formula  space group  case  functional  result  experiment
MgGeAs2  I-42d  at 1 GPa  DFT-HSE06  atomic volume 24.2 Å3/atom  -
tetragonal Co4Ni3Ga  I4/mmm  +1% biaxial strain in the (001) plane  DFT-PBEsol  density of states within about 0.2 eV of the Fermi energy 1.206 states/eV per atom; spin polarisation in the vicinity of the Fermi level -66.60 %; largest on-site spin moment 1.454 μB; strain-induced change in total energy 1.823 meV atom⁻¹; half-trace of the in-plane stress tensor (compression negative) 2.622 GPa  -
SrNiGa6  P4/mmm  -  DFT-HSE06  density of states within about 0.2 eV of the Fermi energy 0.250 states/eV per atom; Voigt–Reuss–Hill shear modulus 37.31 GPa; polycrystalline Young's modulus (Hill) 95.11 GPa; C11 128.5 GPa; C12 25.93 GPa; C13 46.23 GPa  -
orthorhombic FeCo7  Pmmm  -  PBEsol+DMFT  highest long-lived on-site d-electron moment in the paramagnetic (PM) phase 1.931 μB; maximum instantaneous local moment of a d shell 2.458 μB  -
cubic Au7Pb  Fm-3m  -  mBEEF  calculated energy gap 0.00 eV  -
inverse Heusler Mn2CoGe  -  -2.25% biaxial strain in the (001) plane  WC  net magnetization 0.75 μB/atom  unstrained Mn2CoGe (F-43m): saturation moment per atom = 0.7475 μB (polycrystal, 5 K, SQUID)
triclinic C10H9N3  P-1  at 2 GPa  PET-OMAD-S+D3(BJ) (machine-learned potential)  atomic volume 8.3 Å3/atom  C10H9N3 (P-1) at ambient pressure: volume = 10.40 Å³/atom (200 K, diffraction)
triclinic Li7Nb12O24  P-1  -  DFT-r2SCAN  heat of formation -2.60 eV/atom  -